Simulation summary

Within HSE06@PBE, SrCd3F8 (Pm-3m, cubic) (at a pressure of 8 GPa) is found to have a computed smallest direct gap of 5.903 eV.
An atomically thin sheet of ordered Mo0.5W0.5Te1.5S0.5 was studied in HSE06, where its computed smallest direct gap equals 1.448 eV.
Within HSE06@PBE, W2MoO9 (Cmmm, orthorhombic) ((001) biaxial strain, ε = -0.75%) is found to have a computed smallest direct gap of 2.650 eV.
Within r2SCAN0, SnO2 (P42/nmc) is found to have a computed smallest direct gap of 3.841 eV. Experiment gives SnO2 (P42/mnm) a band gap of 3.6 eV (bulk).
ordered SbCl1.5Br1.5 (Pm, monoclinic) was studied in LDA, where its computed smallest direct gap equals 2.820 eV.
Within GW (G0W0 from PBE), TiSiO4 (Cmmm) (-2.25% uniaxial strain along [100]) is found to have a computed smallest direct gap of 2.738 eV.
2H delafossite copper gallium oxide ((0001) biaxial strain, ε = -1%) was studied in HSE06+D3(BJ)-ATM, where its computed smallest direct gap equals 3.543 eV. Experimentally, unstrained CuGaO2 (Pna21) has a band gap of 1.47 eV (powder, diffuse reflectance absorption edge).
Within PBE+D3(BJ), Ge3Si (P3m1) is found to have a computed smallest direct gap of 0.255 eV.
Within optB88-vdW, LuScSi2O7 (C2, monoclinic) is found to have a computed smallest direct gap of 4.884 eV.
ordered GeS0.25Te0.25Se0.5 (Pm, monoclinic) was studied in PBE0@PBE, where its computed smallest direct gap equals 1.848 eV.
4H-silicon carbide (at a pressure of 8 GPa) was studied in GFN1-xTB (tight binding), where its computed smallest direct gap equals 3.130 eV. In experiments on SiC (cubic, F-43m) at ambient pressure, the smallest direct gap is 6.0 eV (300 K).
Within HSE06@PBE, ordered Mg0.25Cd0.5Zn0.25O (P3m1, trigonal) (biaxially strained by -1.5% in the (11-20) plane, cell otherwise fixed) is found to have a computed smallest direct gap of 1.794 eV.
GaAlO3 (I4/mcm, tetragonal) (at a pressure of 16 GPa) was studied in LDA, where its computed smallest direct gap equals 0.584 eV. Experimentally, GaAlO3 (alloy, R-3c) has a band gap of 6.45 eV (film, XPS energy-loss onset).
SnSi13 (R3) (on the lattice of GeSi13) was studied in LDA, where its computed smallest direct gap equals 1.310 eV.
ordered CaZr0.5Ti0.5O3 (P4/mmm, tetragonal) (at a pressure of 3 GPa) was studied in RPBE, where its computed smallest direct gap equals 2.051 eV.
Within PBE0, Al4PSbAs2 (I-4) (+2.4% biaxial strain in the (001) plane) is found to have a computed smallest direct gap of 2.234 eV.
wurtzite AlAs (P63mc) was studied in HSE06, where its computed smallest direct gap equals 2.627 eV. In the lab, AlAs (F-43m) shows a smallest direct gap of 3.1 eV (300 K, at Gamma).
Within HSE06@PBE, ordered AlSe0.75S0.25 (Cm, monoclinic) is found to have a computed smallest direct gap of 2.235 eV.
Within WC, niobium pentoxide (Pbam, orthorhombic) (uniaxially strained by -0.5% along [010]) is found to have a computed smallest direct gap of 2.485 eV. When unstrained Nb2O5 (orthorhombic, Pbam) is measured, the band gap is 3.5 eV.
Within HSE06, CsBaClBr2 (P4/mmm, tetragonal) is found to have a computed smallest direct gap of 5.422 eV.
Within PBE, an atomically thin sheet of antimony telluride is found to have a computed smallest direct gap of 0.808 eV.
Within PBE, ordered In0.25Ga0.5Al0.25P (Pm, monoclinic) is found to have a computed smallest direct gap of 1.069 eV.
PbCdCl4 (P2/m) was studied in PBE0, where its computed smallest direct gap equals 5.335 eV.
Within HSE06@PBE, BaGeBr4 (P4/nmm, tetragonal) is found to have a computed smallest direct gap of 3.392 eV.